| crystal | symmetry | case | functional | remark | result | experiment |
|---|---|---|---|---|---|---|
| HfPtGa6 | R-3m | neutral Vac_Pt, 32-atom cell, from the pure elements | DFT (LDA) | doubtful: it includes the strain energy of another functional's geometry | formation energy 2.46 eV | - |
| Ag2SiSTe2 | Cmc21 | - | hybrid DFT (HSE06) | - | onset of strong absorption (10 per μm) 2.189 eV; reflectance at 589 nm 30.38 %; refractive index at 589 nm 3.432; extinction coefficient at 589 nm 0.278; refractive index at 193 nm 2.054; extinction coefficient at 193 nm 1.792 | - |
| ScSnGe2 | Cmcm | - | DFT (r2SCAN) | - | formation energy -0.20 eV/atom | - |
| ZrNiIr | Imma | - | PET-OMat-S (machine-learned potential) | - | elastic Debye temperature 353.9 K | - |
| BaMoO3 | P63/mmc | - | DFT-PBEsol | - | density of states within about 0.4 eV of the Fermi level 0.360 states/eV per atom | - |
| SrPdP | I41md | (100) surface, 8.4 Å film | DFT-PBEsol | - | theoretical band gap 0.00 eV | - |
| Ta2Ru3In | P4/mmm | neutral Vac_In, 24-atom cell | TASK | - | density of states within about 0.4 eV of the Fermi level 0.528 states/eV per atom | - |
| Na2TlSbI6 | R3 | neutral Vac_Na (site 1 of 2), 30-atom cell, from the pure elements | DFT (r2SCAN) | - | formation energy 3.49 eV | - |
| Pd5AuIn6 | P2/m | - | HSEsol | - | theoretical band gap 0.00 eV | - |
| Rh4Pd | Immm | - | DFT (r2SCAN) | - | lattice constant a 2.703 Å; lattice constant b 3.811 Å; lattice constant c 13.54 Å; density 12.34 g/cm³; mean distance to the nearest neighbour 2.668 Å; shortest distance between two atoms 2.660 Å | - |
| MgAu4CuAl2 | R-3m | - | hybrid DFT (HSE06) | - | theoretical band gap 0.00 eV | - |
| Zr5In3 | Fmmm | (110) surface, 7.6 Å film | HSE12 | - | density of states within about 0.2 eV of the Fermi level 0.743 states/eV per atom | - |
| FeIr3 | Pm-3m | - | BLYP | doubtful | largest spin moment on one atom 2.452 μB | - |
| WMoC | P-3m1 | (10-10) surface plane, 5.3 Å film | DFT (r2SCAN) | - | work function 3.80 eV | - |
| MoSTe | Imm2 | sheet, 2 layers | r2SCAN+rVV10 | - | theoretical band gap 1.08 eV | - |
| Pb7S3Se3Te | Cm | neutral Te_Pb (site 3 of 7), 42-atom cell, from the pure elements | r2SCAN+SOC | doubtful: it includes the strain energy of another functional's geometry | formation energy 1.96 eV | - |
| Ta5Rh | Cmmm | (010) surface, 13.6 Å film | hybrid DFT (HSE06) | - | work function 4.83 eV | - |
| LiBaBi | P63/mmc | (11-20) surface, 5.0 Å film | mBEEF | - | ionization energy 2.93 eV | - |
| Sc2Mn3Fe | P63/mmc | Lu substituting for Sc, 1 in 12 | DFT-PBEsol | - | lattice constant a 4.763 Å; lattice constant c 8.150 Å; mean distance from the doped site to its 16 nearest neighbours 2.885 Å; change in volume per atom 0.600 % | - |
| PtNi3O6 | R3 | Co_Ni (site 3 of 3), 1 in 12 | DFT (r2SCAN) | - | lattice constant a 4.995 Å; lattice constant c 13.48 Å; mean distance from the doped site to its 6 nearest neighbours 2.043 Å; change in volume per atom 0.146 % | - |
| germanium disulfide (GeS2) | P42/nmc | Br_S, 1 in 16 | HSE06+D3(BJ) | - | substitution energy 1.43 eV | - |
| SrCaGaSi | Amm2 | W_Ca, 1 in 7 | PET-OMAD-S (machine-learned potential) | - | substitution energy 3.77 eV | - |
| Mg3Cd2HgTe6 | Cm | neutral Vac_Te (site 3 of 6), 36-atom cell, from the pure elements | DFT (LDA) | doubtful: it includes the strain energy of another functional's geometry | formation energy 2.29 eV | - |
| MgAl2GeN4 | Pm | S_N (next to 1 Al, 1 Ge and 2 Mg), 1 in 16 | optB88-vdW | - | net spin moment of the cell 0.925 μB; largest spin moment on one atom 0.194 μB | - |
| RbPb2Br5 | I4/mcm | neutral Vac_Rb, 32-atom cell | hybrid DFT (HSE06) | - | theoretical widest gap near the Fermi level 3.853 eV; theoretical gap between filled and empty levels 0.000 eV | undoped RbPb2Br5 (I4/mcm): optical gap 3.42 eV (polarized optical absorption edge) |
| LiFeO3 | R-3 | neutral Li_Fe, 40-atom cell | PBEsol+SOC | - | net spin moment of the cell 2.997 μB; largest spin moment on one atom 2.063 μB; largest orbital moment on one atom, in size 0.005 μB | - |
| Sr2InAs2 | Cc | neutral H_i, 30-atom cell | hybrid DFT (HSE06) | - | density of states within about 0.4 eV of the Fermi level 0.135 states/eV per atom | - |
| Sb2OSTe | C2/m | - | SevenNet-0+D3(BJ) (machine-learned potential) | - | shear modulus (Hill average) 10.84 GPa; Young's modulus (Hill average) 28.22 GPa; highest zone-centre vibration of the computed cell 536.0 cm⁻¹; Poisson's ratio (Hill average) 0.302 | - |
| VNi5 | C2/m | - | MS1 | doubtful: it includes the strain energy of another functional's geometry | formation energy -0.13 eV/atom | - |
| Pd2AuZn6 | P-62m | neutral Vac_Pd, 27-atom cell, from the pure elements | DFT-PBEsol | - | formation energy 1.75 eV | - |
| AgGaTe2 | P21/c | (010) surface, 12.2 Å film | DFT-PBEsol | - | electron affinity 4.03 eV | - |
| Pb4Cd3Te3Se4 | Cm | - | DFT-PBEsol | - | density 7.868 g/cm³; mean distance to the nearest neighbour 2.870 Å; lattice constant a 13.43 Å; lattice constant b 6.179 Å; lattice constant c 9.611 Å; β of the conventional cell 99.27 ° | - |